First-principles data

## orthorhombic Fe₃O₂F₅ [#20]
r2SCAN+U results
maximum local moment m_max: 4.05 μ_B
energy of the lowest non-ferromagnetic order relative to the ferromagnetic state: -166.2 meV per magnetic atom

## Rb2AuAs [Cmcm]
DFT-PBE results
cell volume per atom: 35 Å³/atom

## BPO4 [F-43m]
DFT-r2SCAN results
cell volume per atom: 13 Å³/atom
expt.: BPO4 (P3121): volume = 9.48 Å³/atom (diffraction)

## AgSe2 [Pa-3]
DFT-r2SCAN results
cell volume per atom: 23 Å³/atom

## tetragonal Mn₅Sr₂As₄F₂ [#115], transition: Curie
r2SCAN fit to orders, Monte Carlo results
Curie temperature from exchange parameters fitted to energies of magnetic configurations: 522 K

## trigonal In₂Nb₂Ti₅B₁₀ [#156], no spin
DFT-PBE results
formation enthalpy: -0.8 eV per atom

## orthorhombic AlSc₂FeO₆ [#31]
r2SCAN+U results
calculated smallest direct gap: 2.18 eV

## orthorhombic LiO₂ (lithium superoxide) [#62]
DFT-r2SCAN results
cell volume per atom: 9 Å³/atom
expt.: LiO2 (Fm-3m): volume = 8.59 Å³/atom (diffraction)

## hexagonal SrZnOS (strontium zinc oxysulfide) [#186]
r2SCANh results
cell volume per atom: 19 Å³/atom

## RbNaMn2O4 [C2/m]
r2SCAN+U+rVV10 results
calculated smallest direct gap: 2.29 eV

## La2MgCoO6 [C2]
r2SCAN+U results
crystallographic density Dx: 5.09 g/cm³
formation energy ΔEcp relative to the most competing phases: 178 meV per atom

## monoclinic Sn₂V₃Se₂ [#5]
DFT-r2SCAN results
formation enthalpy: -0.4 eV per atom